First-principles data

| compound | symmetry | system | method | remark | result | observed |
|---|---|---|---|---|---|---|
| Pd3Si4 | C2/m | +1% (100) biaxial strain | r²SCAN | - | V/N 15.9 A^3/atom | - |
| AsIn3S3 | Cm | -1.5% (010) biaxial strain | r²SCAN | - | V/N 27.4 A^3/atom | - |
| Hf2S5SeTi | P3m1 | cell parameters taken from Hf2SnS5Se | r2SCAN+D3(BJ) | - | median optical excitation energy 3.443 eV | - |
| ordered Si0.25Ge0.75 | P3m1 | +1.5% (0001) biaxial strain | LDA | - | V/N 21.7 A^3/atom | - |
| C4H6S4 | P2_1/c | - | HSE06+D3(BJ) | - | theoretical E_g^dir 1.953 eV | - |
| ordered Sr0.5Ca0.5PdAl2Si | C2 | -2.4% (100) biaxial strain | PET-OMat-S (machine-learned potential) | - | E(ε) − E(0) 10.66 meV per atom; average in-plane normal stress (+ tensile, − compressive) -3.710 GPa | - |
| CaNTa3 | Cmcm | - | SOGGA11 | doubtful: it includes the strain energy of another functional's geometry | E_form -0.08 eV per atom | - |
| CoPdRuV | Pmmm | - | r²SCAN | - | electronic DOS in a window of about ±0.2 eV centered on the Fermi energy 0.747 states/eV per atom; mean carrier speed at the Fermi energy 3.535 10⁵ m/s; Hill shear modulus 146.0 GPa; modulus of elasticity (Hill average) 369.3 GPa; Poisson's ratio from the Hill-averaged bulk and shear moduli 0.265; v_L (polycrystal) 6.639 km s⁻¹ | - |
| CGe5Si10 | P3m1 | (0001) biaxial strain, ε_∥ = +2%, ε_⊥ = 0 | PET-OMAD-S (machine-learned potential) | - | E(ε) − E(0) 9.813 meV per atom; average in-plane normal stress (+ tensile, − compressive) 3.801 GPa | - |
| ordered Mg0.4Hg0.4Zn0.2S | R3m | - | HSE | - | theoretical VBM–CBM gap 1.51 eV | - |
| Zn3Be2S4Se | I-4m2 | - | r²SCAN | - | theoretical VBM–CBM gap 3.34 eV | - |
| Cu2Ga12LaSr | I4/mmm | - | PET-OMAD-S (machine-learned potential) | - | E_form -0.33 eV per atom | - |
| C4H8I4Sn | P-42_1c | external pressure of 3 GPa | r2SCAN+D3(BJ) | - | cell parameter a 8.828 Å; lattice parameter c 6.935 Å; density ρ 4.193 g/cm3; average distance from each atom to its closest neighbor 1.393 Å; minimum first-shell coordination distance d_min of H 1.084 Å; longest H bond length in the first coordination shell 1.084 Å | C4H8I4Sn (P-421c) at ambient pressure: a = 9.402, c = 7.405 Å (298 K, diffraction) |
| BaO3Zr | I4/mcm | shear strain of +2.25% between the [110] and [001] directions | r²SCAN | - | theoretical VBM–CBM gap 3.67 eV | unstrained BaO3Zr (cubic perovskite, Pm-3m): band gap = 4.74 eV (UV-visible transmittance) |
| C3SiTiW | P3m1 | - | PET-OMat-S (machine-learned potential) | - | Hill shear modulus 58.22 GPa; modulus of elasticity (Hill average) 158.6 GPa; elastic tensor component C11 295.1 GPa; elastic tensor component C12 130.3 GPa; elastic tensor component C13 123.8 GPa; elastic tensor component C33 382.4 GPa | - |
| 10H-ZnS | P63mc | +1.5% shear strain between [11-20] and [1-100] | GW (G0W0 from r2SCAN) | doubtful: the k-mesh, or the interpolation on it, may be too coarse | theoretical E_g^dir 3.557 eV | unstrained ZnS (sphalerite, F-43m): band gap = 3.54 eV (298 K) |